Simulation summary

## thallium monosulfide [C2]
r2SCAN+rVV10 results
cell volume per atom: 28.2 Å^3/atom
experiment: TlS (I4/mcm): volume 25.76 Å³/atom (diffraction)

## CsRbO [Pmn21]
r²SCAN results
total magnetic moment per atom: 0.00 μ_B/atom

## Ta2IrB2 [Cmmm], spin polarisation off
GGA-PBE results
volumetric mass density: 15.87 g/cm³
atomisation energy per atom: 7.93 eV/atom
D(EF): 0.43 per eV per atom

## orthorhombic silicon diphosphide [Pbam]
r²SCAN results
formation energy per atom: -0.16 eV/atom

## TlGeTe2 [C2/m]
r2SCAN+rVV10 results
total magnetic moment per atom: 0.00 μ_B/atom

## (PHF2)(HPOF2) [P-1]
r2SCAN+rVV10 results
cell volume per atom: 13.7 Å^3/atom

## magnesium fluosilicate [P42nm]
r²SCAN results
volumetric mass density: 3.16 g/cm³
energy above the lowest-energy combination of other phases: 38 meV/atom
atomisation energy per atom: 5.03 eV/atom

## KFe2SbO5 [P2/c]
r2SCAN+U results
maximum magnetic moment on an individual atom: 3.65 μB
spontaneous magnetization: 0.00 T
energy advantage of parallel spin alignment over the best alternative arrangement: -291 meV per magnetic atom

## manganic fluoride [R-3c]
r²SCAN results
volumetric mass density: 3.40 g/cm³
energy above the lowest-energy combination of other phases: -83 meV/atom
atomisation energy per atom: 4.31 eV/atom
D(EF): 0.14 per eV per atom
experiment: MnF3 (C2/c): cohesive energy 4.12 eV per atom (heats of formation); MnF3 (triclinic, distorted rhombohedral, P-1): density 3.66 g/cm³ (powder, X-ray diffraction)

## orthorhombic germanium(II) sulfide [Pnma]
GGA-PBE results
volumetric mass density: 3.95 g/cm³
energy above the lowest-energy combination of other phases: -13 meV/atom
atomisation energy per atom: 3.66 eV/atom
experiment: density 4.24 g/cm³ (orthorhombic), cohesive energy 715 kJ/mol (heats of formation)

## Tl2PS3 [P-1]
r2SCAN+rVV10 results
incompressibility: 19 GPa

## PdRuF6 [R-3]
r²SCAN results
cell volume per atom: 13.1 Å^3/atom

## CaSc2ZnN [P4/mmm]
r²SCAN results
shear modulus μ: 51.7 GPa
modulus of elasticity: 129 GPa

## PrPt2Si2 [P4/nmm]
GGA-PBE results
volumetric mass density: 10.71 g/cm³
energy above the lowest-energy combination of other phases: -97 meV/atom
D(EF): 0.51 per eV per atom

## KLaSiS4 [P21]
r²SCAN results
volumetric mass density: 3.02 g/cm³
atomisation energy per atom: 4.74 eV/atom
experiment: KLaSiS4 (monoclinic): density 3.127 g/cm³ (single crystal, from X-ray cell)

## ZnAlPSe [Pmc21]
HSE results
calculated energy gap: 3.16 eV